We ran HSE06 hybrid DFT on orthorhombic SmAlO$_{3}$ (remark: 4f levels left out) and found that its calculated smallest valence-to-conduction band separation at the same k-point is 6.21 eV and its calculated E$_{gap}$ with SO coupling is 6.17 eV.
When Cu$_{2}$ZrSe$_{3}$ (C2/m) is calculated with HSE06 hybrid DFT, the calculated smallest valence-to-conduction band separation at the same k-point is 1.42 eV, the calculated E$_{gap}$ with SO coupling is 1.14 eV, the crystallographic density D$_{x}$ is 5.87 g/cm^3 and the signed distance to the hull of all other phases (positive above) is -29 meV atom⁻¹.
We ran HSE06 hybrid DFT on BiNbO$_{4}$ (Pnna) and found that its calculated smallest valence-to-conduction band separation at the same k-point is 4.47 eV. Experiment gives BiNbO4 (P-1) a band gap of 3.36 eV (powder, diffuse reflectance).
When Ag$_{3}$SnTe$_{3}$ (P2$_{1}$/c) is calculated with HSEsol, the calculated smallest valence-to-conduction band separation at the same k-point is 0.91 eV, the crystallographic density D$_{x}$ is 6.56 g/cm^3 and the signed distance to the hull of all other phases (positive above) is 67 meV atom⁻¹.
We ran r2SCANh on triclinic CaGe$_{2}$O$_{5}$ and found that its calculated smallest valence-to-conduction band separation at the same k-point is 4.53 eV, its crystallographic density D$_{x}$ is 4.89 g/cm^3 and its signed distance to the hull of all other phases (positive above) is -10 meV atom⁻¹. Measurements on CaGe2O5 (phase not stated) find a density of 4.86 g/cm³.
When double perovskite Ca$_{3}$WO$_{6}$ is calculated with HSEsol, the calculated smallest valence-to-conduction band separation at the same k-point is 4.96 eV, the crystallographic density D$_{x}$ is 5.30 g/cm^3 and the signed distance to the hull of all other phases (positive above) is 14 meV atom⁻¹.
We ran HSE06 hybrid DFT on Cu2SnSe2S (Cmc21) and found that its calculated smallest valence-to-conduction band separation at the same k-point is 0.43 eV.
When ordered Mg$_{0.5}$Cd$_{0.5}$Te (P$\bar{4}$m2) is calculated with HSE06 hybrid DFT, the calculated smallest valence-to-conduction band separation at the same k-point is 2.37 eV and the calculated E$_{gap}$ with SO coupling is 2.08 eV.